Computed values

GGA-PBEsol predicts that the (10-11) surface of Ca2P (R-3m) (7.1 Å film) has a surface energy of 0.57 J m-2.
DFT-LDA predicts that a neutral Si-on-Ge antisite defect (Si_Ge) (site 1 of 3) in ordered Ge₀.₇₅Si₀.₂₅ (P1̄, triclinic) (calculated in a cell of 32 atoms) has a calculated largest spacing between adjacent energy levels near the Fermi level of 0.305 eV and a calculated E_LUMO − E_HOMO of 0.305 eV.
PBE0@PBE gives a neutral O vacancy (V_O) (next to 1 Mg and 3 Zn) in ordered Mg₀.₅Zn₀.₅O (Ima2, orthorhombic) (calculated in a cell of 32 atoms) a calculated largest spacing between adjacent energy levels near the Fermi level of 3.105 eV and a calculated E_LUMO − E_HOMO of 3.105 eV. Experimentally, Mg0.5Zn0.5O (alloy) has a band gap of 4.5 eV (film, metastable solid solution).
RPBE gives the (112̄0) MgGeN₂ surface (P3m1, trigonal) (8.0-Å-thick slab) a calculated band gap of 0.84 eV. Experiment gives MgGeN2 (Pna21) a band gap of 4.28 eV (film, optical transmittance).
r²SCAN+D3(BJ) gives a sheet of ordered GaTe₀.₅Se₀.₅ (P6₃mc, hexagonal) (thickness of 2 layers) a calculated direct band gap of 1.360 eV. In the lab, GaTe0.5Se0.5 (alloy, monoclinic, C2/m) shows a band gap of 1.8 eV (nanostructure, photoluminescence).
GGA-PBE predicts that body-centered cubic Pd has a V/N of 15.4 Å3/atom. Measurements on Pd (Fm-3m) find a volume of 14.71 Å³/atom (diffraction).
GGA-PBEsol predicts that a (001) film of HfSi₂ (slab thickness of about 9 Å) has a work function Φ of 4.39 eV.
r2SCAN meta-GGA gives a neutral W-on-Nb antisite defect (W_Nb) in NbW₄ (I4/mmm, tetragonal) (calculated in a cell of 25 atoms) an average displacement of first-nearest-neighbor atoms away from the defect site of -0.017 Å and a maximum host-atom displacement of 0.017 Å.